Computed values

## W<sub>2</sub>NbTa<sub>3</sub>C<sub>6</sub> (P-62m)
PBEsol results
theoretical E<sub>gap</sub>: 0.00 eV

## In2O3 (C2/m), (100) surface, 19.3 Å film
r2SCAN+D3(BJ) results
theoretical E<sub>gap</sub>: 1.37 eV
experiment: bulk In2O3 (Ia-3): band gap 2.7 eV

## Mg3As2P4 (P-43m)
r2SCAN results
theoretical E<sub>gap</sub>: 0.00 eV

## zircon-type VLuO<sub>4</sub>
HSE06 results
theoretical E<sub>gap</sub>: 4.48 eV
experiment: band gap 3.79 eV (normal-incidence reflectance maximum)

## Li4Si3GeO10 (P1)
WC results
theoretical E<sub>gap</sub>: 4.71 eV

## rock-salt HfC (Fm-3m), (001) surface, 9.2 Å film
vdW-DF2 results
theoretical E<sub>gap</sub>: 0.00 eV

## mitrofanovite Pt<sub>3</sub>Te<sub>4</sub>
PBEsol results
theoretical E<sub>gap</sub>: 0.00 eV
experiment: band gap 0 eV (trigonal layered mitrofanovite, metallic, no gap)

## 1T-HfS<sub>2</sub>, 2D sheet, 1 ML
PBE+D3(BJ) results
theoretical E<sub>gap</sub>: 1.21 eV
experiment: bulk HfS2 (P-3m1): band gap 1.96 eV